{"compound": "Ga3Al3P5As", "space_group": "P3m1", "system": "-0.5% biaxial strain in the (0001) plane", "method": "HSE06@PBE", "calculated smallest direct gap [eV]": 2.293}
{"compound": "Ba₃SnS₄", "space_group": "No. 221", "method": "B3LYP", "calculated smallest direct gap [eV]": 2.091}
{"compound": "α-Si3N4", "space_group": "P31c", "system": "-1.2% uniaxial strain along [0001]", "method": "GFN1-xTB (tight binding)", "calculated smallest direct gap [eV]": 4.739, "experimental value": "unstrained Si3N4 (P31c): optical gap 5.6 eV (powder, diffuse reflectance edge)"}
{"compound": "ordered GaTe₀.₇₅S₀.₂₅", "space_group": "No. 156", "system": "-3% biaxial strain in the (0001) plane, other dimensions held", "method": "GW (G0W0 from PBE)", "calculated smallest direct gap [eV]": 1.060}
{"compound": "GeSi2N4", "space_group": "P21/m", "system": "on the lattice of SnSi2N4", "method": "HSE06@PBE", "calculated smallest direct gap [eV]": 4.044}
{"compound": "tetragonal Ruddlesden-Popper Sr₃Hf₂O₇", "method": "PBE0", "calculated smallest direct gap [eV]": 6.229}
{"compound": "HgZnS2", "space_group": "R3m", "method": "GGA-PBE", "calculated smallest direct gap [eV]": 0.346}
{"compound": "Zr2PtNiSn2", "space_group": "R3m", "method": "mBJ", "calculated smallest direct gap [eV]": 1.114}
{"compound": "Ba2ZrTiO6", "space_group": "P4mm", "system": "+2% uniaxial strain along [100], other dimensions held", "method": "DFT-LDA", "calculated smallest direct gap [eV]": 2.414}
{"compound": "GeCP2H5I3", "space_group": "Amm2", "method": "HSE06@PBE", "calculated smallest direct gap [eV]": 1.984}
{"compound": "In₇P₄As₃", "space_group": "No. 8", "method": "r2SCAN meta-GGA", "calculated smallest direct gap [eV]": 0.629}
{"compound": "BiInSe₃", "system": "free-standing 2D crystal", "method": "PBE+SOC", "calculated smallest direct gap [eV]": 1.093}
{"compound": "ordered Hf₀.₅Zr₀.₅O₂", "space_group": "No. 115", "system": "+1.2% biaxial strain in the (001) plane", "method": "HSE06 hybrid DFT", "calculated smallest direct gap [eV]": 5.803}
{"compound": "TiPtS₄", "space_group": "No. 10", "system": "on the lattice of TiPtSe4", "method": "PBE+D3(BJ)", "calculated smallest direct gap [eV]": 0.451}
{"compound": "wurtzite zinc sulphide", "space_group": "No. 186", "method": "GW (G0W0 from PBE)", "calculated smallest direct gap [eV]": 3.434, "experimental value": "band gap 3.91 eV (2H, 2 K, gap at Gamma)"}
{"compound": "alpha-GeTe", "space_group": "R3m", "system": "+0.8% biaxial strain in the (0001) plane", "method": "GGA-PBEsol", "calculated smallest direct gap [eV]": 0.526}